According to r2SCAN, the (001) surface of NaReO4 [I41/a] (11.5 Å film) has an electron affinity (EA) of 4.59 eV.

According to PET-OMAD-S (machine-learned potential), Pt₆Si₂Ge [P6̄, no. 174] has a Debye temperature from elastic constants of 231.6 K.

At the PBEsol level, the (110) ScVSi₄ surface [F222, no. 22] (6.2 Å thin film) shows a vacuum work function of 3.96 eV.

At the PBE level, Ta substituting for Nb in Hf2NbN3 [P-3m1] (1 in 4) shows a DOS near EF (about ±0.4 eV) of 0.332 states/eV per atom.

At the PBEsol level, neutral antisite cobalt on the magnesium sublattice (next to 4 Co and 8 Ni) in Mg₂Co₃Ni₃C₂ [P4̄m2, no. 115] (supercell size: 40 atoms) shows a DOS near EF (about ±0.4 eV) of 0.816 states/eV per atom, a spin polarisation near the Fermi level of -13.50 %, a total magnetization of the cell of 3.677 μB and a largest atomic spin magnetic moment of 2.080 μB.

At the r2SCAN level, oxygen on the nitrogen site in ZrNbN₂ [P6̄m2, no. 187] (on 1 of 18 sublattice sites) shows a DOS near EF (about ±0.4 eV) of 0.370 states/eV per atom.

At the AM05 level, a sheet of Hf4SeS3Te4 (remark: doubtful: it includes the strain energy of another functional's geometry) shows a mixing energy relative to isostructural HfSeTe and HfSTe sheets of -0.541 meV/atom.

Experimentally, Cd0.25Zn0.75O (alloy, P63mc) has a band gap of 2.46 eV (film, near-band-edge luminescence). According to PBE, the (112̄0) ordered Cd₀.₂₅Zn₀.₇₅O surface [P3m1, no. 156] (5.0 Å thin film) has a calculated band-gap energy of 1.30 eV.

At the PET-OMat-S (machine-learned potential) level, the (010) Si₂CGe surface [Cm, no. 8] (6.8 Å thin film) shows a surface energy per unit area of 1.08 J m⁻².

Experimentally, NbC (Fm-3m) has a volume of 11.16 Å³/atom (diffraction). At the r2SCAN level, NbC [P6₃/mmc, no. 194] shows a cell volume per atom of 11.2 Å3/atom.

As measured, SiO2 (quartz, P3121) has a mean surface energy of 0.78 J/m² (powder). According to PBE, the (0001) surface of α-quartz SiO2 [P3221] (5.5 Å film) (remark: doubtful: it includes the strain energy of another functional's geometry) has a surface energy per unit area of 2.19 J m⁻².

At the PBEsol level, Pt₂CdGa₃ [Pn3̄m, no. 224] shows a density of 10.72 g/cc, a mean distance to the closest neighbouring atom of 2.616 angstrom, an a of 6.041 angstrom, a mean Cd–neighbor distance (4 nearest neighbors) of 2.616 angstrom and a mean Ga–neighbor distance (4 nearest neighbors) of 2.616 angstrom.

As measured, InAs (F-43m) has a surface energy of 0.43 J/m² (single crystal, (110) face, indentation). According to LDA, the (10-10) surface of wurtzite InAs [P63mc] (7.4 Å film) (remark: doubtful: it includes the strain energy of another functional's geometry) has a surface energy per unit area of 0.54 J m⁻².

According to PBE, Pt2Si [I4/mmm] has a DOS near EF (about ±0.4 eV) of 0.279 states/eV per atom.

According to MACE-MPA-0 (machine-learned potential), the (010) SnGeSb₂Te₅ surface [Cm, no. 8] (12.2 Å thin film) has a surface energy per unit area of 0.07 J m⁻².

At the PBEsol level, the (010) TaNb₂CN₂ surface [Imm2, no. 44] (8.8 Å thin film) shows a surface energy per unit area of 1.59 J m⁻².

At the SevenNet-0+D3(BJ) (machine-learned potential) level, YScN₂ [P4/mmm, no. 123] shows a formation energy per atom of -1.93 eV per atom.

According to PBEsol, the (110) RuPdZnPb surface [P4mm, no. 99] (11.4 Å thin film) has a surface energy per unit area of 1.02 J m⁻².

According to LDA, ordered WSe₁.₅Te₀.₅ [Pmc2₁, no. 26] has a calculated minimum vertical band gap of 0.930 eV.

According to PBEsol, antimony on the arsenic site (site 4 of 4) in Ga₅BAs₆ [Pmm2, no. 25] (on 1 of 12 sublattice sites) has a substitution energy E_sub of 0.62 eV.

According to PBEsol, the (010) Si₂N₂O surface [Cmc2₁, no. 36] (11.1 Å thin film) has an electron affinity (EA) of 3.10 eV.

According to LDA, the (101) PdPb₂ surface [I4/mcm, no. 140] (6.8 Å thin film) has a vacuum work function of 4.02 eV.

At the RPBE level, the (100) ordered Sn₀.₅Ge₀.₅O₂ surface [P4̄2₁m, no. 113] (6.9 Å thin film) shows a calculated band-gap energy of 1.93 eV.

As measured, CaWO4 (I41/a) has a formation enthalpy of -392.5 kcal/mol (298 K). At the PBEsol level, scheelite CaWO₄ (remark: doubtful: it includes the strain energy of another functional's geometry) shows a formation energy per atom of -2.75 eV per atom.

At the LDA level, a neutral Ta vacancy in HfTaTe4 [P-3m1] (24-atom cell, from the pure elements) (remark: doubtful: it includes the strain energy of another functional's geometry) shows a ΔEf of 1.54 eV.

According to LDA, the (001) Cu surface [Fm3̄m, no. 225] (5.4 Å thin film) has a DOS near EF (about ±0.2 eV) of 0.326 states/eV per atom.

At the MACE-MPA-0 (machine-learned potential) level, ordered Al₀.₅In₀.₅GaO₃ [R3, no. 146] shows a modulus of rigidity (Hill average) of 82.62 GPa, a Young's modulus E in the Hill approximation of 215.9 GPa, a max. Γ phonon freq. (computed cell) of 644.2 cm^-1, an energy of mixing ΔE_mix (reference states: InGaO₃ and AlGaO₃, both in space group R3c) of 19.31 meV/atom, a polycrystalline Poisson's ratio ν (Hill average) of 0.307 and a longitudinal sound velocity vl (polycrystalline) of 7.013 km/s.

At the r2SCAN level, selenium on the phosphorus site in ordered TaAs₀.₅P₀.₅ [Imm2, no. 44] (on 1 of 9 sublattice sites) (remark: doubtful: the average over energy may be far from the value at the Fermi level itself, and can even change the other way) shows a DOS near EF (about ±0.4 eV) of 0.198 states/eV per atom.

At the PBEsol level, PdCu2O4 [C2/c] shows a calculated energy gap between occupied and unoccupied states of 0.000 eV.

At the PBE+D3(BJ) level, Sr₂MgH₆ [P3̄m1, no. 164] shows a calculated maximum bandgap in the neighbourhood of the Fermi energy of 2.749 eV and a calculated energy gap between occupied and unoccupied states of 2.749 eV.

At the PBEsol level, a neutral silicon vacancy in ordered Sn₀.₅Si₀.₅O₂ [Cmmm, no. 65] (biaxially strained by +1.5% in the (001) plane (tetragonal {001}), cell of 24 atoms) shows a largest atomic spin magnetic moment of 0.492 μB.

Measurements on GaTe (C2/m) find a band gap of 1.67 eV (nanostructure, 4 layers, room-temperature photoluminescence peak). At the PBE+D3(BJ) level, a sheet of GaTe [R3m, no. 160] (3-layer-thick film) shows a calculated band-gap energy of 0.60 eV.